Computed values

1. Ni2GeO4 (nickel orthogermanate) (space group Fd-3m, cubic): r2SCAN, at 300 K with vibrations r2SCAN volume at 300 K including vibrational effects 10.03 A^3/atom
2. CdAsP (space group I212121, orthorhombic): r2SCAN+rVV10 formation energy per atom -0.13 eV/atom
3. rocksalt magnesium selenide (space group Fm-3m, cubic): HSE06 hybrid DFT calculated minimum direct band gap 3.59 eV [measured: MgSe (zinc blende, F-43m): band gap 4.05 eV (300 K)]
4. ErNiIr (space group Imma): r2SCAN meta-GGA (remark: 4f moments left out) total magnetic moment per atom 0.00 μ_B/atom
5. cation-ordered wurtzite Zn3WN4: an optimally tuned hybrid (PBE-based) tuned fraction of short-range exact exchange 17.1 %, WF spread Ω for the orbital used to tune the hybrid 1.71 Å²
6. fergusonite lanthanum orthoniobate: a search for hops corrected in HSE06 (with a learned potential, which alone relaxed some or all structures) HSE06-calculated migration energy E_m of H_i along the easiest route 0.532 eV
7. Zr3O (space group P6322), (0001) surface: r2SCAN meta-GGA r²SCAN adsorption energy E_ads of molecularly adsorbed NH3 -1.05 eV
8. HoInGe2O7 (space group C2, monoclinic): HSE06 hybrid DFT density 6.06 g/cm3, energy above the lowest-energy combination of other phases 1 meV atom⁻¹
9. Ni7Pt4 (space group P-1): r2SCAN meta-GGA degree of elongation of the equilibrium particle shape 1.018, flatness of the equilibrium crystal habit 1, proportion of the equilibrium particle surface occupied by the dominant facet type 21 %, average surface energy γ_avg of the Wulff particle 1.89 J/m², formation energy of a 5 nm nanoparticle 0.119 eV/atom, sphericity of the Wulff shape 0.91
10. DyCuOSe (space group P4/nmm, tetragonal): r2SCAN meta-GGA density 8.20 g/cm3, energy above the lowest-energy combination of other phases 10 meV atom⁻¹
11. ordered Ta2.5Nb2.5Mo (space group C2/m, monoclinic): r2SCAN meta-GGA total magnetic moment per atom 0.00 μ_B/atom
12. Cu16Cd7MnSi8S32 (space group Cm, monoclinic): HSE06 hybrid DFT calculated VBM–CBM gap 2.40 eV
13. Sr3GdRhO6 (space group R-3c): r2SCAN meta-GGA formation energy per atom -2.78 eV/atom
14. W7Mo (space group R-3m): r2SCAN meta-GGA mean energy for a set of vacant lattice sites 3.47 eV
15. NiRh2Te2 (space group Ibam): r2SCAN meta-GGA bulk modulus B 139 GPa
16. TbFe2GeN (space group Cmcm, orthorhombic), (102) face: r2SCAN meta-GGA work function Φ 3.86 eV
17. antiperovskite Ca3BiN (space group Pm-3m): HSE06 hybrid DFT calculated VBM–CBM gap 1.05 eV
18. Mn5Ga (space group C2/m, monoclinic): r2SCAN meta-GGA formation energy per atom -0.09 eV/atom
19. Li2NiO3 (space group C2/m, monoclinic): r2SCAN+U density 4.24 g/cm3, energy above the lowest-energy combination of other phases -43 meV atom⁻¹
20. NaGaP (space group C2/m, monoclinic): r2SCAN+rVV10 bulk modulus B 49 GPa
21. CdSnSbP (space group Cc, monoclinic): a search for surface states (r2SCAN+rVV10) (remark: may differ on a face or cut of like energy; a learned potential puts a cut that couldn't be used 0.09 J/m² lower; a narrow gap among heavy atoms, without spin-orbit coupling) calculated E_g(surface, semilocal) 0.29 eV
22. pyrite-type nickel diphosphide, (111) face, no spin: r2SCAN meta-GGA work function Φ 5.10 eV
23. Ti3SnO8 (space group P2): G0W0 with the Bethe-Salpeter equation (from r2SCAN) lowest zero-momentum exciton energy E_X (G0W0/BSE) 3.94 eV, calculated exciton binding energy included in the optical gap 0.43 eV
24. RhCd2 (space group P4/mmm, tetragonal): r2SCAN+rVV10 density 8.90 g/cm3, energy above the lowest-energy combination of other phases 22 meV atom⁻¹, cohesive energy 2.99 eV/atom, electronic density of states at the Fermi level N(E_F) 0.30 per eV per atom
25. SnSb4Se7 (space group P-3m1): HSE06+D3 cell volume per atom 25.5 A^3/atom
26. La4Pb3 (space group I-43d): DFT (PBEsol) cell volume per atom 33.3 A^3/atom [measured: volume 33.81 Å³/atom (diffraction)]
27. CaCd2Sb2 (space group P-3m1, trigonal): HSE06 with spin-orbit coupling calculated VBM–CBM gap 0.56 eV
28. Lu8MnGe3O20 (space group P1): HSE06 hybrid DFT calculated minimum direct band gap 2.95 eV
29. InGeTe3 (space group P-31m): optB86b-vdW cell volume per atom 31.8 A^3/atom
30. U2Ru12Si7 (space group P-6, hexagonal): r2SCAN meta-GGA calculated VBM–CBM gap 0.00 eV
31. fergusonite thulium orthoniobate: r2SCAN meta-GGA cell volume per atom 11.8 A^3/atom
32. Mn6Fe7 (space group R3m, rhombohedral), (01-12) face: r2SCAN meta-GGA γ_surf 2.22 J/m²